According to LDA, trigonal Hg4SiGe3Te4 in P3m1, no. 156 (-1.5% biaxial strain in the (0001) plane) has a DOS near EF (about ±0.4 eV) of 0.248 states/eV per atom and a mean in-plane normal stress in the tension-positive convention of -0.925 GPa.
According to r2SCAN, α-zinc diphosphide in P4_32_12, no. 96 (-2.25% uniaxial strain along [001]) has a lowest zone-center optical phonon frequency (negative if imaginary) of 60.00 1/cm, a direction-averaged optical dielectric constant of 9.066 and a mean long-wavelength refractive index of 3.011. Experiment gives unstrained ZnP2 (P41212) a refractive index of 3.115 (single crystal, at 632.8 nm, along c, 293 K).
According to SCAN+rVV10, tetragonal HfCoCu2Se4 in I-42m, no. 121 has a net magnetic moment μ of 0.00 μ_B/atom.
According to PET-OMAD-S (machine-learned potential), Hg2Zn3SSe4 in R3m (+3.6% biaxial strain in the (11-20) plane, other dimensions held) has a lowest zone-center optical phonon frequency (negative if imaginary) of 22.51 1/cm.
At the rev-vdW-DF2 level, rhombohedral tungsten(IV) sulfide (at 1.5 GPa) shows a theoretical min. direct gap of 1.914 eV. Experimentally, WS2 (3R, R3m) at ambient pressure has a smallest direct gap of 2.06 eV (77 K, A exciton transition energy, exciton binding not added).
According to vdW-DF-C09, orthorhombic BiLa4SbO4 in Cmmm, no. 65 has a DOS near EF (about ±0.4 eV) of 0.176 states/eV per atom and a maximum phonon frequency at Γ (simulation cell) of 531.6 1/cm.
At the PBEsol level, BaSrCa2P2O in I4mm (-1% uniaxial strain along [001]) shows a lowest zone-center optical phonon frequency (negative if imaginary) of 80.19 1/cm.
At the PBEsol level, tetragonal CuCo2W in I4/mmm, no. 139 (remark: without LO-TO splitting) shows a highest phonon wavenumber at q = 0 (without LO–TO splitting) of 261 1/cm.
At the HSE06 level, half-Heusler YPdSb in F-43m shows a volume of 23.5 Å³ per atom.
According to PBEsol, In4GeSb2Te in I-42m has a heat of formation of -0.09 eV/atom.
According to HSE06, cubic WNb in Fd-3m, no. 227 (-3% uniaxial strain along [001]) (remark: without LO-TO splitting) has a highest phonon wavenumber at q = 0 (without LO–TO splitting) of 264 1/cm.
At the SevenNet-0 (machine-learned potential) level, tetragonal CuRh2Nb in P4/mmm, no. 123 shows a lowest zone-center optical phonon frequency (negative if imaginary) of 88.72 1/cm.
According to r2SCAN, Al5Bi2AsSb2 in R3m has a directionally averaged hole effective mass (harmonic mean) of 0.126 m₀.
According to PBEsol, CdHgZn2S4 in R3m has a lowest zone-center optical phonon frequency (negative if imaginary) of 27.78 1/cm.
According to MACE-MPA-0 (machine-learned potential), orthorhombic Co2WTa3 in Fmm2, no. 42 has a heat of formation of -0.21 eV/atom.
According to GW (G₀W₀@r²SCAN), monoclinic TiHf3O8 in C2/m, no. 12 has a theoretical min. direct gap of 4.346 eV.
According to HISS, monoclinic Mg2Ca2Sr2SbAsP2 in Cm, no. 8 has a volume of 26.7 Å³ per atom.
At the PET-MAD-S 1.6 (machine-learned potential) level, chalcopyrite zinc silicon nitride (+1% biaxial strain in the (110) plane) (remark: without LO-TO splitting) shows a highest phonon wavenumber at q = 0 (without LO–TO splitting) of 864 1/cm.
According to HSE06, gamma'-molybdenum monocarbide in P6_3/mmc, no. 194 (on the lattice of MoN) has a theoretical band-gap energy of 0.00 eV. In experiments on unstrained MoC (NaCl type, Fm-3m), the band gap is 0 eV (a metal, no gap).
At the r2SCAN level, trigonal molybdenum hemicarbide (Mo2C) in P-3m1, no. 164 (remark: without LO-TO splitting) shows a highest phonon wavenumber at q = 0 (without LO–TO splitting) of 599 1/cm.
At the PBEsol level, chalcopyrite BeCN2 (remark: without LO-TO splitting) shows a highest phonon wavenumber at q = 0 (without LO–TO splitting) of 1084 1/cm.
At the HSE06 level, tetragonal NiRu2Hf3 in P4/mmm, no. 123 shows a volume of 16.5 Å³ per atom.
According to r²SCAN+SOC, orthorhombic PtRuMoTa in Pmmm, no. 47 has a heat of formation of -0.38 eV/atom.
According to r2SCAN, cubic ZrLu3O in Pm-3m, no. 221 has a ν_VRH of 0.311, a polycrystalline longitudinal sound velocity of 3.651 km/s, a polycrystalline transverse sound velocity of 1.912 km/s and an elastic Debye temperature θD of 230.4 K.
At the PBEsol level, tetragonal Zn5STe4 in I-4m2, no. 119 shows a volume of 26.0 Å³ per atom.
At the r²SCAN0 level, cubic AlIrTiMg in F-43m, no. 216 (+2.4% biaxial strain in the (001) plane, other dimensions held) shows a theoretical band-gap energy of 2.27 eV.
According to PBEsol, trigonal SnAgKF6 in P312, no. 149 has a volume of 18.3 Å³ per atom.
According to PBEsol, hexagonal ScYCSe in P6_3mc, no. 186 has a lowest zone-center optical phonon frequency (negative if imaginary) of 83.42 1/cm.
At the HSE06 level, trigonal Al3InSbAs3 in P3m1, no. 156 (+1.5% biaxial strain in the (10-10) plane) shows a lowest zone-center optical phonon frequency (negative if imaginary) of 42.59 1/cm.
According to MACE-MPA-0 (machine-learned potential), trigonal Zn2STe in P3m1, no. 156 (+3% uniaxial strain along [11-20], other dimensions held) has a lowest zone-center optical phonon frequency (negative if imaginary) of 32.31 1/cm.
At the HSE06 level, monoclinic Zn3CdTeSe3 in Pm, no. 6 shows a theoretical min. direct gap of 1.724 eV.
At the optB88-vdW level, orthorhombic TiLaC in Pmmn, no. 59 shows a heat of formation of -0.48 eV/atom.